Calculated properties

| Formula | Space group | System | measured | Theory | Remark | Result |
|---|---|---|---|---|---|---|
| GeIrMo | Imma | - | - | DFT (PBEsol) | - | average DOS within approximately ±0.2 eV of the Fermi level 0.568 states/eV per atom; Voigt–Reuss–Hill shear modulus 81.57 GPa; E$_{Hill}$ 220.7 GPa; direction-averaged Drude plasma frequency 4.237 eV; direction-averaged resistivity scaling figure of merit (ρ$_{0λ}$) 12.99 10⁻¹⁶ Ω m²; ν$_{VRH}$ 0.353 |
| Na$_{2}$O$_{4}$Rb$_{2}$Th | C2/m | - | - | r²SCAN+D4 | - | calculated band gap 2.46 eV |
| CaIn$_{5}$Pt | P4/mmm | - | - | PET-OMat-S (machine-learned potential) | - | bulk modulus K 55 GPa |
| InGaSSe | R3m | -3% biaxial strain in the (0001) plane, other dimensions held | - | r²SCAN+D4 | - | calculated band gap 1.52 eV |
| MoNb$_{2}$Zn | P4/mmm | -1.5% uniaxial strain along [110] | - | DFT (r2SCAN) | doubtful | ⟨v$_{F}$⟩ 4.239 10⁵ m/s |
| HfZrCoNi | Amm2 | +1% biaxial strain in the (001) plane | - | AM05 | - | average DOS within approximately ±0.2 eV of the Fermi level 0.806 states/eV per atom; ⟨v$_{F}$⟩ 3.038 10⁵ m/s |
| Bi2O2Se | I4/mmm | +3% biaxial strain in the (110) plane, other dimensions held | - | DFT (PBEsol) | - | E$_{strained}$ − E$_{unstrained}$ 17.91 meV/atom; direction-averaged in-plane stress σ$_{ip}$ (positive for tension) 5.106 GPa |
| BiSbSc$_{3}$Te | C2/c | - | - | PET-OMat-S (machine-learned potential) | - | mean atomic volume 26.2 Å³ per atom |
| RbIr2As2 | I4/mmm | - | - | DFT (PBEsol) | - | average DOS within approximately ±0.2 eV of the Fermi level 0.285 states/eV per atom |
| AgPt$_{4}$ | I4/m | on the lattice of Pt4Cu | - | MACE-MPA-0 (machine-learned potential) | - | lowest optical-branch frequency at the BZ center (negative for an imaginary mode) 104.0 cm^-1 |
| Sc2Al3AgSe8 | Imm2 | - | - | DFT (LDA) | - | formation energy from the elements -1.04 eV per atom |
| MgAl8 | I4/mmm | - | - | DFT (PBEsol) | doubtful | average DOS within approximately ±0.2 eV of the Fermi level 0.372 states/eV per atom |
| AsAu | Imma | - | - | DFT (PBEsol) | - | mean atomic volume 19.7 Å³ per atom |
| Ag$_{2}$Cu$_{2}$MgSr | P-3m1 | on the lattice of SrMgCu2Zn2 | - | r²SCAN-L | - | average DOS within approximately ±0.2 eV of the Fermi level 0.369 states/eV per atom |
| Hg$_{7}$Sn | Fm-3m | - | - | r²SCAN+SOC | - | formation energy from the elements 0.06 eV per atom |
| AgIn$_{2}$PS$_{2}$ | I-4m2 | - | - | DFT (PBEsol) | - | bulk modulus K 64 GPa |
| NiTa | P4/mmm | - | - | PET-OMat-S (machine-learned potential) | - | lowest optical-branch frequency at the BZ center (negative for an imaginary mode) 161.1 cm^-1 |
| Ga$_{2}$MgSb$_{4}$Si | I-42m | - | - | r²SCAN+D3(BJ)-ATM | doubtful | CBM effective mass 0.06 m_0 |
| Al$_{2}$GaSb$_{3}$ | P31m | - | - | DFT (PBEsol) | - | formation energy from the elements -0.11 eV per atom |
| AgCuPbSe$_{4}$Zn | I-4 | - | - | HSE12 | doubtful | calculated band gap 0.41 eV |
| D022 VPt3 | I4/mmm | - | formation enthalpy = -0.284 eV/atom (direct synthesis calorimetry at 1473 K) | DFT (r2SCAN) | - | formation energy from the elements -0.51 eV per atom |
| Au$_{2}$CoS$_{4}$Sn | I-42m | - | - | DFT (r2SCAN) | - | average DOS within approximately ±0.2 eV of the Fermi level 0.619 states/eV per atom |
| GaAlN2 | P4/mmm | at 3 GPa | - | WC | - | mean atomic volume 8.9 Å³ per atom |
| Ge$_{2}$HfO$_{8}$Sn | Cmmm | - | - | PET-MAD-S 1.6 (machine-learned potential) | without LO-TO splitting | top zone-centre optical mode 822 cm^-1 |